Computed values

DFT (PBEsol) run on L12 Mn3Ge finished: density of states within about 0.2 eV of the Fermi level = 1.125 states/eV per atom, mean Fermi velocity = 1.857 10⁵ m/s, spin polarisation near the Fermi level = 63.16 %, largest spin moment on one atom = 1.688 μB; vs measured: ordered moment = 0.87 μB (powder, for Mn, saturation magnetisation per Mn)